{"compound": "sulvanite Cu3VS4", "space_group": "P-43m", "method": "DFT-PBE", "harmonic mean of the directional hole effective masses [m₀]": 0.777}
{"compound": "ice VIII (water)", "system": "biaxially strained by +1% in the (001) plane", "method": "PBE+D3(BJ)", "lattice parameter a [angstrom]": 4.747, "length of lattice vector c [angstrom]": 6.741, "density [g/cm³]": 1.575, "mean nearest-neighbor separation [angstrom]": 0.990, "lattice strain perpendicular to the (001) planes [%]": -0.387, "measured": "unstrained H2O (ice VIII, I41/amd): a = 4.8, c = 6.99 Å (110 K), density = 1.49 g/cm³ (110 K, data reduced to 1 atm)"}
{"compound": "monoclinic ordered Sn0.5Si0.5O2", "space_group": "C2", "system": "at 2 GPa", "method": "DFT-r2SCAN", "theoretical smallest direct gap [eV]": 3.612}
{"compound": "monoclinic CdHfSi2O7", "space_group": "C2", "method": "DFT-PBEsol", "harmonic mean of the directional hole effective masses [m₀]": 2.132}
{"compound": "3C-silicon carbide", "method": "DFT-PBEsol", "ΔE relative to R3m [meV atom⁻¹]": -627.5}
{"compound": "trigonal Al2B2N3As", "space_group": "P3m1", "system": "lattice fixed to that of Al2B2N3P", "method": "PBE+D3(BJ)", "mean nearest-neighbor separation [angstrom]": 1.804, "mean As-site bond distance (CN = 3) [angstrom]": 2.342}
{"compound": "YSc3InN5", "space_group": "Cmcm", "method": "DFT-PBEsol", "electron band mass [m₀]": 0.28}
{"compound": "RuRh", "space_group": "P2/m", "method": "DFT-PBE", "formation energy [eV per atom]": 0.00}
{"compound": "α-BiB3O6", "space_group": "C2", "method": "PET-MAD-S 1.6 (machine-learned potential)", "remark": "doubtful: it relaxed to a cell whose proportions differ from the given one's by over 8%; without LO-TO splitting", "highest optical phonon frequency at Γ [cm⁻¹]": 1436, "measured": "highest zone-centre phonon = 1484 cm⁻¹ (single crystal, 300 K, polarized infrared reflectivity)"}
{"compound": "rhombohedral BiRuFe2O6", "space_group": "R3", "method": "DFT (LDA)", "remark": "doubtful: it includes the strain energy of another functional's geometry", "formation energy [eV per atom]": -1.29}
{"compound": "tetragonal Hf2ZrSnS8", "space_group": "I-42m", "method": "r²SCAN+rVV10", "theoretical smallest direct gap [eV]": 1.580}
{"compound": "rhombohedral SrV2Sb2O7", "space_group": "R32", "method": "PBE+U", "net magnetic moment μ [μB per atom]": 0.00}
{"compound": "zinc telluride", "method": "GW (G0W0 from PBE)", "theoretical band gap [eV]": 1.95, "measured": "band gap = 2.2 eV (cubic, 298 K)"}
{"compound": "trigonal ordered CdS0.25Se0.5Te0.25", "space_group": "P3m1", "system": "biaxially strained by +2% in the (0001) plane, cell otherwise fixed", "method": "DFT-PBEsol", "wavenumber of the lowest-lying optical phonon at the Brillouin zone centre (negative if imaginary) [cm⁻¹]": 27.38}
{"compound": "monoclinic manganese silicon nitride", "space_group": "Cm", "system": "-1.5% uniaxial strain parallel to [001]", "method": "DFT-PBEsol", "lattice parameter a [angstrom]": 4.941, "unit-cell parameter b [angstrom]": 2.838, "length of lattice vector c [angstrom]": 5.346, "density [g/cm³]": 4.920, "mean nearest-neighbor separation [angstrom]": 1.768, "shortest Si nearest-neighbour distance [angstrom]": 1.698, "measured": "unstrained MnSiN2 (β-NaFeO2 type, Pna21): density = 4.22 g/cm³ (directly measured, not X-ray)"}
{"compound": "orthorhombic NbTi3Si4", "space_group": "Pmmm", "method": "PET-OMAD-S (machine-learned potential)", "remark": "without LO-TO splitting", "highest optical phonon frequency at Γ [cm⁻¹]": 389}